Simulation summary

Formula; Space group; System; Functional; Remark; Result; measured
PbTeO3; I4mm; (100) surface; band alignment in G0W0 (on r²SCAN's bands); -; "G0W0 ionization potential 5.90 eV; depth of the G0W0 conduction band minimum below the vacuum level at the most stable surface 2.91 eV"; -
ZrN (B1) for N richness = 0.2; -; -; PBE surface energies in the Wulff construction; -; {100} facet fraction 100 %; -
WS2: monolayer WS2 with 3 S removed, structure feefbb; -; -; our DFT code (PBEsol); -; relative energy (starting structure = 0) -0.03 eV; -
BAs, doped with 10^19.67 cm⁻³ Be, grown at 875 °C with anion share 0.6; -; -; HSE (25% exact exchange, 33% in cubic BN) defect energies in mass action; in holes, at the solubility limit; log10 doping limit (cm⁻³) 18.95; -
3C-SiC:NV⁻ at an applied strain of (+2, +2, −2)%; -; -; VASP (PBE, k-mesh); -; "ZPL energy 0.7133 eV; Huang–Rhys S factor 0.884; 1/Γ_rad 205 ns"; -
Rb3KNb4N8; P2_12_12_1; hafnium at the niobium position; r²SCAN, against HSE06's band edges; -; "acceptor ionisation energy (EA − EV) 0.26 eV; distance of the deepest charge transition level from the closer band edge 0.26 eV"; -
EuCo2P2; I4/mmm; -; DFT-PBE; -; "crystal density 7.13 g/cc; formation energy with respect to competing phases -87 meV per atom; cohesive energy (E_coh) 4.72 eV atom⁻¹; density of states at the Fermi level 0.91 per eV per atom"; -
CuCr2O7; C2; element: Cu; PBEsol+U+V; -; "average U value from linear response theory 10.37 eV; average metal–ligand intersite Hubbard V from linear response 1.48 eV; d character of the VBM (PBEsol+U+V) 3 %"; -
Sc2MgPo2Te2; R-3m; -; r²SCAN+rVV10; -; net magnetization 0.0 Bohr magnetons per atom; -
MgRh6As4; P-6m2; -; DFT-r2SCAN; -; cell volume per atom 15 A^3/atom; volume 15.03 Å³/atom (diffraction)
NiZrS2; P3m1; -; DFT-HSE06; -; net magnetization 0.0 Bohr magnetons per atom; -
GaP, doped with 10^19.3 cm⁻³ Zn, grown at 950 °C with anion share 0.5 and 10^−1 bar of hydrogen, annealed at 550 °C; -; -; HSE (33% exact exchange) defect and phase energies in mass action; -; "log10 of the solid solubility limit in atoms/cm³ 19.49; supersaturation Δμ -0.0562 eV"; -
KBa2VO5; I4/mcm; -; DFT-r2SCAN; -; net magnetization 0.0 Bohr magnetons per atom; -
PbFCl-type CaHCl; P4/nmm; -; DFT-r2SCAN; -; theoretical band gap 4.2 eV; -
K2Cu10S7; C2; -; DFT-r2SCAN; -; net magnetization 0.0 Bohr magnetons per atom; -
CsBaInTe3; C2/m; -; r²SCAN+rVV10; -; "crystal density 4.83 g/cc; cohesive energy (E_coh) 3.46 eV atom⁻¹"; -